DFT results

intermetallic Ti₄CuAl₅ (space group P-6m2, #187) was studied in EAM (force field), where its atomic volume equals 16.9 Å³/atom. Within HISS, intermetallic TaRhPtCu (space group F-43m, #216) is found to have an atomic volume of 14.5 Å³/atom. Within HSE06, the cadmium mercury tin selenide CdHg₃Sn₄Se₄ (space group P3m1, #156) is found to have an atomic volume of 28.5 Å³/atom. the zirconium molybdenum nitride ZrMo₂N₃ (space group P-6m2, #187) was studied in GAM, where its atomic volume equals 10.8 Å³/atom. the magnesium cadmium mercury telluride MgCdHg₂Te₄ (space group Pm, #6) was studied in HSE06, where its atomic volume equals 35.0 Å³/atom. Be₂SiGeP₃Sb (space group P1, #1) was studied in SCAN, where its atomic volume equals 18.7 Å³/atom. InGa₃PSb₃ (space group Pmm2, #25) was studied in HISS, where its atomic volume equals 27.4 Å³/atom. Within optB88-vdW, LaSbS2F2 (space group Pmn21) is found to have an atomic volume of 19.2 Å³/atom. Ga₃AlP₂Bi₂ (space group R3m, #160) was studied in PET-OMat-S (machine-learned potential), where its atomic volume equals 26.9 Å³/atom. LuZrGe (space group P4/nmm) was studied in PBEsol, where its atomic volume equals 21.4 Å³/atom. Be₂F₃I (space group Cm, #8) was studied in HSE06+D3, where its atomic volume equals 20.1 Å³/atom. Within r²SCAN, the indium manganese vanadium bromide InMnVBr₆ (space group P312, #149) is found to have an atomic volume of 28.9 Å³/atom. Mo5RuCuAl (space group Pmm2) was studied in HISS, where its atomic volume equals 14.3 Å³/atom. Within r²SCAN, Zn₅STe₄ (space group R3m, #160) is found to have an atomic volume of 26.7 Å³/atom. Within PET-OMat-S (machine-learned potential), La4NiIr3 (space group Pm) is found to have an atomic volume of 29.8 Å³/atom. SrCuAsF (space group P4/nmm, #129) was studied in MS-PBEl, where its atomic volume equals 18.6 Å³/atom. Within HSE06, the yttrium scandium oxide YSc₃O₈ (space group Cm, #8) is found to have an atomic volume of 11.1 Å³/atom. Within MEAM (force field), intermetallic FeMn₄ (space group I4/m, #87) is found to have an atomic volume of 12.4 Å³/atom. Mg3SnTe4 (space group I-42m) was studied in PET-OMAD-S (machine-learned potential), where its atomic volume equals 36.1 Å³/atom. the strontium copper telluride SrCu₂Te₂ (space group I4/mmm, #139) (-1.2% uniaxial strain along [100]) was studied in HSE06, where its atomic volume equals 24.6 Å³/atom. Ti₄InN₂S (space group P-6m2, #187) was studied in r²SCAN, where its atomic volume equals 13.3 Å³/atom. Experimentally, InCl (P213) has a volume of 29.56 Å³/atom (diffraction). InCl (space group Cmcm) was studied in PBEsol, where its atomic volume equals 27.6 Å³/atom. the zirconium titanium vanadium oxide ZrTiVO (space group Immm, #71) was studied in rMS-RPBEl, where its atomic volume equals 14.2 Å³/atom. Within PET-OMAD-S (machine-learned potential), zincblende SiGe (+2.4% biaxial strain in the (111) plane) is found to have an atomic volume of 22.0 Å³/atom.